Calculated properties

According to GFN1-xTB (tight binding), Ga3PAs2 in Cm (+2.4% uniaxial strain along [001]) has a strain energy Es of 3.129 meV/atom and a σ_uniaxial (tensile > 0) of 1.804 GPa.
At the r2SCAN level, ordered In0.75Al0.25P in P-43m, No. 215 (under biaxial strain of +2.4% in the (001) plane) (remark: without LO-TO splitting) shows a highest Γ-point phonon frequency of 382 1/cm.
At the WC level, MoSeTe in R3m, No. 160 (shear strain of +4.5% between the [1-100] and [11-20] directions) shows a computed band gap of 0.52 eV.
At the PBEsol level, WFe2Al in Fm-3m, No. 225 (remark: not the ground state) shows a net spin moment of 0.22 μB per atom.
At the PBEsol level, a sheet of FeSe (+1.6% biaxial strain in its plane) (remark: doubtful) shows a lowest zone-centre optic mode frequency (negative when imaginary) of 150.7 1/cm.
At the LDA level, Ba2InSbSe5 in Cmc21, No. 36 (under biaxial strain of -3% in the (001) plane) shows a direction-averaged hole mass mh (harmonic mean) of 0.539 m_e, a strain energy Es of 10.26 meV/atom and an avg. in-plane stress (+ = tension) of -1.899 GPa.
According to PBEsol+D3(BJ), Na2ZnSiSe4 in P-3m1, No. 164 (remark: doubtful: it includes the strain energy of another functional's geometry) has a formation energy from the elements of -0.34 eV atom⁻¹.
At the PET-OMAD-S (machine-learned potential) level, YSc2InN4 in I4/mmm, No. 139 shows a lowest zone-centre optic mode frequency (negative when imaginary) of 142.4 1/cm.
According to Stillinger-Weber (force field), ordered Hg0.5Zn0.5S0.75Se0.25 in P3m1, No. 156 has a lowest zone-centre optic mode frequency (negative when imaginary) of 38.63 1/cm.
At the PBEsol level, K2HgO2 in I4/mmm, No. 139 (+0.5% axial strain in the [110] direction) shows a mean atomic volume of 21.2 Å^3/atom. As measured, unstrained K2HgO2 (I4/mmm) has a volume of 21.42 Å³/atom (diffraction).
At the PBE level, Cr5Te8 in P-3m1 (-2% biaxial strain in the (0001) plane) shows a strain along the (0001) plane normal of 2.391 %.
According to rev-vdW-DF2, InAgB2C2 in P-3m1, No. 164 has a ρ_calc of 6.605 g/cm^3, a mean nearest-neighbour distance of 2.009 Å, a lattice parameter a of 2.821 Å, a lattice constant c of 9.789 Å and an avg. NN distance at the In site (18 neighbors) of 3.051 Å.
At the LDA level, ZrI4 in P-43m, No. 215 (under biaxial strain of +1% in the (001) plane) shows a direction-averaged hole mass mh (harmonic mean) of 0.991 m_e, a strain energy Es of 0.320 meV/atom and an avg. in-plane stress (+ = tension) of 0.154 GPa.
At the PBE level, PbSrTi2O6 in Pmm2 (on the lattice of PbSrHf2O6) shows a mean nearest-neighbour distance of 2.049 Å and an avg. NN distance at the Ti site (6 neighbors) of 2.103 Å.
At the PET-MAD-S 1.6+D3(BJ) (machine-learned potential) level, CuAu-ordered Al0.5Ga0.5N in P-4m2, No. 115 (under biaxial strain of -1% in the (001) plane) shows a lowest zone-centre optic mode frequency (negative when imaginary) of 261.1 1/cm.
According to LDA, ordered PbHgS1.5Se0.5 in P3m1, No. 156 has a computed minimum vertical band gap of 0.196 eV.
According to HSEsol, ordered Ge0.8Si0.2 in I-4m2, No. 119 has a computed band gap of 0.88 eV. Measurements on Ge0.8Si0.2 (alloy, Fd-3m) find a band gap of 0.86 eV (single crystal).
At the PBEsol level, MoV3O8 in C2/m, No. 12 (under biaxial strain of +0.75% in the (001) plane) shows a density of states N(E) averaged over approximately EF ± 0.4 eV of 0.600 states/eV per atom, a DOS spin polarization near EF of 40.16 %, a maximum site-projected spin moment of 0.921 μB, a strain energy Es of 0.807 meV/atom and an avg. in-plane stress (+ = tension) of 1.792 GPa.
According to PBE, Ga5AlP5As in Cm, No. 8 (external pressure of 1 GPa) (remark: doubtful) has an electron band mass of 0.24 m_e.
According to optB88-vdW, a two-dimensional structure of GeSb2S4 (remark: doubtful) has an electron affinity of 5.03 eV.
At the PBE level, AgCuSn2 in P-3m1, No. 164 shows a mean atomic volume of 21.9 Å^3/atom.
At the PBEsol level, ordered Mg0.125Hg0.375Zn0.5S in Pm, No. 6 (+2.25% axial strain in the [100] direction) shows a lattice parameter a of 6.994 Å, a unit cell dimension b of 3.895 Å, a lattice constant c of 12.93 Å, a ρ_calc of 5.394 g/cm^3, a mean nearest-neighbour distance of 2.382 Å and a shortest Zn–neighbor distance in the first coordination shell of 2.309 Å.
At the HSE06 level, spinel CdCr2S4 in Fd-3m (spins ferromagnetic) shows a maximum site-projected spin moment of 2.877 μB. In the lab, CdCr2S4 (normal cubic spinel, Fd-3m) shows an ordered moment of 3 μB (single crystal, for Cr, 2 K, SQUID magnetometry).
According to HSE06@PBE, In2Ga2S3Se in P3m1 has a computed band gap of 1.59 eV.
According to r2SCAN, PbSiCSn in P3m1, No. 156 (remark: doubtful: it includes the strain energy of another functional's geometry) has a formation energy from the elements of 0.40 eV atom⁻¹.
According to PBE, ordered In0.6Ga0.4P0.8As0.2 in R3m, No. 160 (+1.5% axial strain in the [0001] direction) has a mean atomic volume of 25.0 Å^3/atom.
According to PBEsol+D3, Mg2AsI in R3m, No. 160 has a computed band gap of 0.75 eV.
According to PBEsol, ordered In0.5Ga1.5O3 in Cm, No. 8 (external pressure of 12 GPa) has a lattice parameter a of 10.96 Å, a unit cell dimension b of 3.023 Å, a lattice constant c of 6.383 Å, a ρ_calc of 6.825 g/cm^3, a mean nearest-neighbour distance of 1.901 Å and a shortest In–neighbor distance in the first coordination shell of 2.017 Å.
According to PBE, YAl3In2N6 in P3m1, No. 156 has an electron band mass of 0.41 m_e.
According to PBEsol, a sheet of BiInSeTe2 (remark: doubtful) has an E_vac − E_VBM of 5.08 eV.
According to r2SCAN, Heusler TiNi2In (under biaxial strain of +0.75% in the (001) plane) has a density of states N(E) averaged over approximately EF ± 0.2 eV of 0.828 states/eV per atom, a Fermi-surface average of vF of 2.992 10⁵ m/s, a strain energy Es of 0.674 meV/atom and an avg. in-plane stress (+ = tension) of 1.182 GPa.
According to MACE-MPA-0 (machine-learned potential), TaW in Cmmm, No. 65 (-2.25% axial strain in the [001] direction) has a mean atomic volume of 16.9 Å^3/atom.